cubic boron arsenide
functional: DFT-r2SCAN
bulk modulus: 141 GPa
observed: bulk modulus = 148 GPa (cubic)

hauerite (manganese disulfide)
functional: r2SCAN, Reuss's bound at 300 K
bulk modulus: 63 GPa
observed: bulk modulus = 76 GPa (hauerite, powder, isothermal, static compression)

brownmillerite Sr₂Co₂O₅ (space group Ima2)
functional: DFT-r2SCAN
bulk modulus: 106 GPa

strontianite (strontium carbonate)
functional: vdW-DF2
bulk modulus: 60 GPa
observed: bulk modulus = 59 GPa (strontianite (aragonite type), single crystal, 298 K, adiabatic, from single-crystal stiffnesses, Brillouin spectroscopy)

hexagonal Ti₃GeC₂ (space group P6₃/mmc)
functional: DFT (LDA)
bulk modulus: 201 GPa
observed: bulk modulus = 169 GPa (sound velocities)

hexagonal SrIn₂As₂ (space group P6₃/mmc)
functional: vdW-DF2
bulk modulus: 33 GPa

monazite cerium(III) phosphate
functional: r2SCAN+rVV10
bulk modulus: 125 GPa
observed: bulk modulus = 121 GPa (polycrystal)

Ca(OH)2 (space group P-3m1)
functional: rVV10
bulk modulus: 42 GPa
observed: bulk modulus = 31.6 GPa (single crystal, Brillouin scattering)